Calculated properties

Compound	Symmetry	System	experiment	Method	Remark	Result
MgGe2VO6	R-3	-	-	r2SCAN+U	-	enthalpy of formation -2.24 eV atom⁻¹
Li8Mn3Sn4O15	Cm	-	-	r2SCAN+U	-	B0 96 GPa
Y2Fe2CoIr	C2/m	-	-	r2SCAN meta-GGA	-	self-consistent r2SCAN anisotropy field 11.1 T; magnetic hardness parameter κ (self-consistent r2SCAN) 2.83; upper bound on (BH)_max from self-consistent r2SCAN 95 kJ/m³; r2SCAN saturation magnetization μ_0M_s 0.69 T
CoNbF6	I4/m	-	-	r2SCAN+U	-	V/N 13.2 A^3/atom
GeTe	R3m	(11-20) facet	-	r2SCAN+rVV10	-	specific surface energy 0.45 J/m²
CeVO4	C2/m	-	CeVO4 (I41/amd): band gap 1.8 eV (powder, diffuse reflectance)	HSE06 hybrid DFT	-	calculated band gap 2.27 eV
La2Yb2Te5	Pnma	-	-	r2SCAN+rVV10	the magnetic order is undecided	largest atomic magnetic moment 0.11 μB; magnetic polarization J 0.00 T; absolute DOS spin polarization at EF 42 %
NiCr3O6	P-1	-	-	r2SCAN+U	-	enthalpy of formation -2.03 eV atom⁻¹
Pt3CTe	R-3	-	-	r2SCAN+rVV10	-	mass density 14.24 g cm⁻³; energy relative to competing phases 339 meV/atom; energy of cohesion 5.52 eV atom⁻¹; N(EF) 0.42 per eV per atom
KNa2Sc2TiSe6	P31m	-	-	r2SCAN meta-GGA	-	mass density 4.12 g cm⁻³; energy relative to competing phases 10 meV/atom; energy of cohesion 4.28 eV atom⁻¹
TiTa2O7	Pnna	-	-	r2SCAN+rVV10	-	mass density 7.62 g cm⁻³; energy relative to competing phases 31 meV/atom; energy of cohesion 7.33 eV atom⁻¹
Sr2Fe3PoO6	I-42m	-	-	r2SCAN meta-GGA	-	V/N 19.9 A^3/atom
Ag3NiNbO5	P2/c	-	-	r2SCAN+U	-	enthalpy of formation -1.40 eV atom⁻¹
FeGaRh2O6	R3	-	-	r2SCAN+U	the magnetic order is undecided	net magnetization 0.50 μB per atom
Ti6Cr6SnGe5	P-6	-	-	r2SCAN meta-GGA	-	G-modulus 79 GPa; Young's modulus 193 GPa
Fe3Al	Fm-3m	-	ordered moment 2.14 μB (D03, for Fe, the other Fe site, not Fe1), saturation magnetisation 1.4 T	r2SCAN meta-GGA	-	largest atomic magnetic moment 2.64 μB; magnetic polarization J 1.79 T; absolute DOS spin polarization at EF 71 %; energy of the lowest non-ferromagnetic order relative to the ferromagnetic state 121 meV per magnetic atom